When a (001)-oriented orthorhombic LuScO₃ surface (space group No. 62) (10.6 Å thick layer) is calculated with r2SCAN+rVV10, the electron affinity is 2.1 eV.

When the Ir_Pt defect in a sheet of PtSe₄ (1 of 4 replaced) is calculated with HSE06 hybrid DFT, the work function is 5.4 eV.

We ran vdW-DF-cx on the Ag_Au defect in orthorhombic AuCu₄Sn₃ (space group No. 25) (1 of 4 replaced) and found that its density of states within about 0.4 eV of the Fermi level is 0.399 states/eV per atom.

When Th3P4-type U₃Sb₄ is calculated with LDA+U (remark: doubtful: the moment doesn't fit the electron count, so bands are partly filled on this k-mesh), the largest spin moment on one atom is 2.605 μB. Experimentally, U3Sb4 (I-43d) has an ordered moment of 1.72 μB (Th3P4 type, for U, U1-4 sites, net moment along [001]).

We ran GGA-PBEsol on Fe3RuZn12 (space group Amm2) (remark: not the ground state) and found that its density is 8.560 g/cm³, its mean distance to the nearest neighbour is 2.572 Å, its lattice constant a is 5.186 Å, its lattice constant b is 5.184 Å, its lattice constant c is 15.20 Å and its mean distance from Ru to its 12 nearest neighbours is 2.643 Å.

We ran HSE06 hybrid DFT on a (001)-oriented triclinic FePdNi₃ surface (space group No. 2) (10.7 Å thick layer) and found that its density of states within about 0.2 eV of the Fermi level is 0.230 states/eV per atom, its spin polarisation near the Fermi level is -11.23 % and its largest spin moment on one atom is 3.520 μB.

When hcp Co (space group No. 194) is calculated with GGA-PBEsol, the density of states within about 0.4 eV of the Fermi level is 1.000 states/eV per atom, the spin polarisation near the Fermi level is -43.17 % and the largest spin moment on one atom is 1.622 μB. In experiments on it, the ordered moment is 1.71 μB (powder, for Co).

We ran SG4 on the Au_Pd defect in tetragonal V₇Pd (space group No. 139) (1 of 4 replaced) and found that its density of states within about 0.4 eV of the Fermi level is 1.075 states/eV per atom.

We ran HSE06 hybrid DFT on the (010) surface of ScGaN2 (space group C2/m) (7.7 Å film) (remark: doubtful: the cell's symmetry or starting geometry may have kept it from a lower structure) and found that its electron affinity is 3.2 eV.

When the Sc_Pd defect in cubic Pd₃In (space group No. 221) (1 of 24 replaced) is calculated with GGA-PBEsol, the density of states within about 0.4 eV of the Fermi level is 0.560 states/eV per atom.

We ran r2SCAN meta-GGA on a (101̄0)-oriented hexagonal Nb₂RuCo₃ surface (space group No. 194) (4.1 Å thick layer) and found that its surface energy is 2.6 J/m2.

When a (110)-oriented tetragonal FeCo₄ surface (space group No. 87) (13.2 Å thick layer) is calculated with HSE06 hybrid DFT, the calculated band gap is 0.0 eV.

We ran GGA-PBEsol on cubic Ag₂AuIn (space group No. 225) (remark: doubtful) and found that its refractive index at 589 nm is 1.472.

When a (110)-oriented tetragonal YScCu surface (space group No. 107) (14.1 Å thick layer) is calculated with PET-OMat-S (machine-learned potential), the surface energy is 0.9 J/m2.

When orthorhombic HfZr₃InBi (space group No. 38) is calculated with GGA-PBEsol, the volume is 22 Å³/atom.

When tetragonal NdRhSi₃ (space group No. 107) is calculated with AM05+U, the density of states within about 0.4 eV of the Fermi level is 0.315 states/eV per atom, the spin polarisation near the Fermi level is 2.71 % and the largest spin moment on one atom is 2.892 μB.

When rhombohedral Sc₂Co₃Pt (space group No. 166) is calculated with HSE12s, the density of states within about 0.4 eV of the Fermi level is 0.419 states/eV per atom, the spin polarisation near the Fermi level is -14.33 % and the largest spin moment on one atom is 2.027 μB.

We ran r2SCAN+D3(BJ)-ATM+SOC on a (001)-oriented tetragonal HfNbAg surface (space group No. 129) (9.6 Å thick layer) and found that its work function is 3.9 eV.

When a (110)-oriented tetragonal V₂In surface (space group No. 139) (8.9 Å thick layer) is calculated with r2SCAN meta-GGA, the work function is 4.6 eV.

When Co3PdNi2 (space group P3m1) is calculated with GGA-PBEsol, the elastic constant C13 is 125.0 GPa, the elastic constant C33 is 419.4 GPa, the elastic constant C44 is 92.62 GPa, the largest spin moment on one atom is 1.810 μB, the Poisson's ratio (Hill average) is 0.292 and the longitudinal speed of sound in a polycrystal is 6.151 km/s.

We ran r2SCAN meta-GGA on Sn substituting for Ni in Ni (space group Fm-3m) (1 in 27) and found that its substitution energy is 0.3 eV.

When orthorhombic BiGa₂AlN₄ (space group No. 40) is calculated with r2SCAN meta-GGA, the calculated band gap is 0.6 eV.

We ran r2SCAN meta-GGA on the (11-20) surface of TaWN (space group P3m1) (6.1 Å film) and found that its work function is 3.6 eV.

We ran HISS on a (112̄0)-oriented corundum-type In₂O₃ surface (8.3 Å thick layer) and found that its calculated band gap is 2.9 eV. When bulk In2O3 (corundum type, R-3c) is measured, the band gap is 3.0 eV (approximate).

When the Ca_La defect in tetragonal ordered LaPt₂Ga₁.₅Al₀.₅ (space group No. 115) (1 of 8 replaced) is calculated with r2SCAN meta-GGA, the density of states within about 0.4 eV of the Fermi level is 0.606 states/eV per atom.

We ran GGA-PBEsol on the v_Cd[0] defect (site 3 of 5) in trigonal ordered Cd₀.₆₂₅Zn₀.₃₇₅S₀.₈₇₅Se₀.₁₂₅ (space group No. 156) (periodic cell with 48 atoms) (remark: doubtful) and found that its net spin moment of the cell is 0.343 μB and its largest spin moment on one atom is 0.061 μB.

When the Al_Zn defect in monoclinic LaZnC (space group No. 12) (1 of 8 replaced) is calculated with HSEsol, the density of states within about 0.4 eV of the Fermi level is 0.531 states/eV per atom.

When hexagonal Ba₂Mg₆Sn₃ (space group No. 189) is calculated with GGA-PBEsol (remark: without LO-TO splitting), the top optical phonon is 277 cm-1.

We ran GGA-PBEsol on a (100)-oriented tetragonal SrRhZn surface (space group No. 129) (9.0 Å thick layer) and found that its work function is 3.2 eV.

We ran PBEsol+DMFT on Mn12AlGa3 (space group Im-3m) and found that its calculated band gap is 0.0 eV.

When a (010)-oriented orthorhombic Ta₃W₂C₅ surface (space group No. 71) (6.6 Å thick layer) is calculated with HSE06 hybrid DFT, the calculated band gap is 0.0 eV.

When Ti substituting for Mg in MgAl2O4 spinel (space group Fd-3m) (1 in 8) is calculated with r2SCAN meta-GGA, the lattice constant a is 8.109 Å, the mean distance from the doped site to its 4 nearest neighbours is 2.027 Å and the change in volume per atom is 0.896 %.